DFT results

* Ba3Bi2TeO9 in P-3c1: optB86b-vdW calculated electronic band gap 2.14 eV
* iridarsenite (IrAs2) in P21/c: PBE+D3 formation energy from the elements -0.48 eV atom⁻¹
* Ni2Si in Pnma: MS2 B0 219 GPa [experimental value: bulk modulus 147 GPa (Pbnm, third-order Birch-Murnaghan fit to 75 GPa, X-ray diffraction)]
* B11 TiAg: r2SCANh unit-cell parameter a 2.897 Å, lattice parameter c 8.144 Å [experimental value: a = 2.903 Å]
* CeN in Fm-3m, on the r2SCAN structure: RPA formation energy from the elements -1.58 eV atom⁻¹ [experimental value: formation enthalpy -331 kJ/mol (298 K)]
* PbFeO(BO3) in Pnma: RPBE polycrystalline shear modulus G 24.2 GPa, isotropic modulus of elasticity E 61.1 GPa, aggregate Poisson's ratio 0.261, C11 33.6 GPa, C12 26.7 GPa, C13 39.9 GPa
* KTaO3 in Pm-3m: r2SCAN+rVV10 highest Γ-point phonon frequency including LO-TO splitting 810 cm⁻¹
* hexagonal CrSi2: r²SCAN formation energy from the elements -0.25 eV atom⁻¹ [experimental value: formation enthalpy -100.4 kJ/mol (C40, 298 K)]